{"compound": "PtTaSi2", "space_group": "No. 31", "method": "PET-MAD-S 1.6 (machine-learned potential)", "B0 [GPa]": 162}
{"compound": "ZnHgS2", "space_group": "No. 156", "method": "DFT-LDA", "volume per atom [Å³ per atom]": 21.6}
{"compound": "Zn2SSe", "space_group": "No. 160", "system": "+0.75% uniaxial strain along [1-100]", "method": "DFT (PBE)", "elastic strain energy [meV/atom]": 0.235, "uniaxial stress (+ tensile, − compressive) [GPa]": 0.612}
{"compound": "Pb2NaCsBr6", "space_group": "No. 123", "method": "PBE+D3", "calculated direct gap Eg,dir [eV]": 1.415}
{"compound": "Ag3Sb", "space_group": "P-6m2", "system": "+2% biaxial strain in the (0001) plane", "lab value": "unstrained Ag3Sb (Pmm2): volume 18.93 Å³/atom (diffraction)", "method": "PET-MAD-S 1.6 (machine-learned potential)", "volume per atom [Å³ per atom]": 20.4}
{"compound": "SrSe2", "space_group": "No. 140", "method": "WC", "volume per atom [Å³ per atom]": 27.1}
{"compound": "SiWO5", "space_group": "No. 107", "method": "DFT (PBEsol)", "volume per atom [Å³ per atom]": 14.7}
{"compound": "trigonal Te", "space_group": "P3221", "system": "at 1.5 GPa", "lab value": "Te (P3121) at ambient pressure: volume 33.99 Å³/atom (diffraction)", "method": "PBE+D3(BJ)", "volume per atom [Å³ per atom]": 30.8}
{"compound": "Rh2O3(II)-type In2O3", "system": "-3.6% uniaxial strain along [001]", "lab value": "unstrained In2O3 (Ia-3): band gap 2.8 eV (indirect)", "method": "RPBE", "calculated energy band gap [eV]": 1.04}
{"compound": "CoTiO2Br2", "system": "sheet, -1% uniaxial strain in its plane, at right angles to a shortest lattice vector", "method": "DFT-LDA", "largest local spin magnetic moment μ_spin [Bohr magnetons]": 2.386}
{"compound": "AlInCu2O4", "space_group": "No. 149", "method": "PBE+D3", "remark": "doubtful: it includes the strain energy of another functional's geometry", "energy per atom referenced to the P-3m1 atomic arrangement [meV/atom]": -54.99}
{"compound": "Ge9Si5", "space_group": "R3m", "system": "-0.8% biaxial strain in the (0001) plane", "method": "DFT (PBEsol)", "lattice strain perpendicular to the (0001) planes [%]": 0.317}
{"compound": "ZnGeN2", "space_group": "No. 156", "system": "on the lattice of ZnSiN2", "lab value": "unstrained ZnGeN2 (Pna21): band gap 3.2 eV (powder, diffuse reflectance at room temperature)", "method": "PBE0", "calculated energy band gap [eV]": 1.66}
{"compound": "L10 ZnPt", "lab value": "volume 14.40 Å³/atom (diffraction)", "method": "RPBE", "volume per atom [Å³ per atom]": 14.9}
{"compound": "wolframite-type ScTaO4", "space_group": "P2/c", "system": "+3% uniaxial strain along [001]", "method": "r2SCAN meta-GGA", "remark": "doubtful", "me* [m0]": 1.94}
{"compound": "MnRhCd2", "space_group": "Fm-3m", "system": "at 6 GPa", "method": "TPSS", "average DOS within approximately ±0.2 eV of the Fermi level [states/eV per atom]": 0.613, "mean carrier speed at the Fermi energy [10⁵ m/s]": 5.107, "spin polarisation of the electronic states near the Fermi level [%]": -25.69, "largest local spin magnetic moment μ_spin [Bohr magnetons]": 3.915}
{"compound": "Sn2Si5C2Ge5", "space_group": "R3m", "method": "DFT (PBE)", "unit cell dimension a [Å]": 3.847, "lattice parameter c [Å]": 66.87, "volumetric mass density [g/cm³]": 4.446, "mean nearest-neighbour (NN) spacing [Å]": 2.278, "minimum first-shell coordination distance d_min of Si [Å]": 1.911, "largest Si–ligand distance in the first coordination shell [Å]": 2.420}
{"compound": "Ga6Cr2Ti", "space_group": "No. 21", "method": "WC", "average DOS within approximately ±0.2 eV of the Fermi level [states/eV per atom]": 0.911, "spin polarisation of the electronic states near the Fermi level [%]": -33.25, "largest local spin magnetic moment μ_spin [Bohr magnetons]": 2.446}
{"compound": "Li4PCl", "space_group": "R-3m", "system": "+2% biaxial strain in the (0001) plane", "method": "DFT (PBE)", "calculated direct gap Eg,dir [eV]": 0.771}
{"compound": "Ag2Au2PdSb", "space_group": "No. 115", "system": "+3% shear strain between [110] and [001]", "method": "CHGNet 0.3.0 (machine-learned potential)", "elastic strain energy [meV/atom]": 0.636, "σ_shear [GPa]": 0.302}
{"compound": "Cu2YKO4", "space_group": "No. 38", "method": "SevenNet-0 (machine-learned potential)", "softest optical mode frequency at q = 0 (negative if unstable) [cm^-1]": -148.3}
{"compound": "IrCaO3", "space_group": "No. 140", "method": "DFT (PBE)", "volumetric mass density [g/cm³]": 7.730, "mean nearest-neighbour (NN) spacing [Å]": 2.076, "unit cell dimension a [Å]": 5.564, "lattice parameter c [Å]": 7.779, "⟨dNN⟩ (Ir site, 6-fold coordination) [Å]": 2.020}
{"compound": "Ti7CN6", "space_group": "No. 166", "system": "-3.6% uniaxial strain along [1-100]", "method": "WC", "average DOS within approximately ±0.4 eV of the Fermi level [states/eV per atom]": 0.374}
{"compound": "Cu5Cd", "space_group": "No. 191", "method": "r2SCAN meta-GGA", "volume per atom [Å³ per atom]": 13.8}
{"compound": "Al2ScYN4", "space_group": "No. 5", "method": "r2SCAN meta-GGA", "remark": "doubtful: it includes the strain energy of another functional's geometry", "E − E(Pmm2 order, 46% unlike pairs) [meV/atom]": 15.69}
{"compound": "NiAs-type NiSe", "method": "PW91", "average DOS within approximately ±0.2 eV of the Fermi level [states/eV per atom]": 0.619, "mean carrier speed at the Fermi energy [10⁵ m/s]": 4.478}
{"compound": "HfTiO4", "space_group": "No. 65", "system": "+1.6% biaxial strain in the (001) plane", "method": "DFT-LDA", "orientationally averaged effective hole mass (harmonic average) [m0]": 2.336, "elastic strain energy [meV/atom]": 6.695, "average in-plane stress (tensile positive) [GPa]": 6.258}
{"compound": "AlIn2ScN4", "space_group": "No. 65", "method": "PET-OMAD-S (machine-learned potential)", "volume per atom [Å³ per atom]": 11.2}
{"compound": "MgGeN2", "space_group": "No. 160", "system": "+1.5% biaxial strain in the (0001) plane", "method": "MACE-MPA-0 (machine-learned potential)", "elastic strain energy [meV/atom]": 5.040, "average in-plane stress (tensile positive) [GPa]": 4.192}
{"compound": "wurtzite SiGe", "method": "GW (G0W0@PBE)", "calculated direct gap Eg,dir [eV]": 0.886}
{"compound": "NaAuF4", "space_group": "I4/mcm", "system": "+2% biaxial strain in the (110) plane, other dimensions held", "method": "PBE0@PBE", "calculated direct gap Eg,dir [eV]": 4.932}
{"compound": "LuTbTe2", "space_group": "R-3m", "method": "PET-OMat-S (machine-learned potential)", "C44 [GPa]": 50.21, "νH": 0.340, "vL (polycrystal) [km s⁻¹]": 3.269, "polycrystalline shear wave velocity [km s⁻¹]": 1.608, "ΘD (elastic) [K]": 175.9}